DFT results

Crystal; Space group; System; Method; Remark; Result; lab value
BiAlO3; #155; -; optB86b-vdW; doubtful: it includes the strain energy of another functional's geometry; energy of formation -2.11 eV/atom; -
AuCuAl4; #66; -; DFT (PBEsol); -; volume 15.8 Å³/atom; -
Pb3Zr2TiO9; #6; -; HSE06 hybrid DFT; -; computed band gap 3.97 eV; -
wurtzite GaN; -; -; PET-OMat-S+D3(BJ) (machine-learned potential); without LO-TO splitting; top optical phonon 684 cm-1; highest zone-centre phonon = 692 cm⁻¹ (300 K, inelastic x-ray scattering)
CaPbTi2O6; #25; -; DFT-LDA; doubtful; mean electron mass 0.94 m_e; -
wurtzite AlAs; #186; constrained to the GaAs lattice; WC; -; computed band gap 1.60 eV; unstrained AlAs (zincblende, F-43m): band gap = 2.15 eV (298 K)
trigonal Se; P3221; -2.25% uniaxial strain along [11-20]; DFT-LDA; -; mean electron mass 0.08 m_e; -
TaNb2WRu2; #99; -; DFT (PBEsol); -; bulk modulus 259 GPa; -
Cd3S2Se; #156; P = 3 GPa; PET-MAD-S 1.6 (machine-learned potential); -; volume 25.2 Å³/atom; -
Sb2Se3; -; sheet, constrained to the Sb2S3 lattice; HSE03; -; computed band gap 1.30 eV; -
PtPdSi2; #11; -; rVV10; -; density of states within about 0.2 eV of the Fermi level 0.237 states/eV per atom; -
SeBr; #41; P = 6 GPa; rev-vdW-DF2; -; "lattice constant a 14.32 Å; lattice constant b 5.768 Å; lattice constant c 4.507 Å; density 5.669 g/cm³; mean distance to the nearest neighbour 2.443 Å; shortest distance from Br to its first shell of neighbours 2.499 Å"; SeBr (Aea2): a = 14.069, b = 6.744, c = 5.309 Å (diffraction, on the paper's own axes)
LaNbO4; P-4m2; on the lattice of LuNbO4; DFT-LDA; -; computed smallest direct gap 0.879 eV; LaNbO4 (C2/c): optical gap = 4.35 eV (from a fit that allows for excitons, at an unstated temperature, by diffuse reflectance, on a powder)
CoPd2Si6; #71; -; DFT-LDA; -; volume 14.4 Å³/atom; -
HfZr2TiO8; Pm; -3% biaxial strain in the (001) plane; DFT (PBE); -; computed smallest direct gap 3.652 eV; -
WC-type MoN; P-6m2; -; r2SCAN meta-GGA; -; "density of states within about 0.2 eV of the Fermi level 0.533 states/eV per atom; mean Fermi velocity 6.439 10⁵ m/s"; -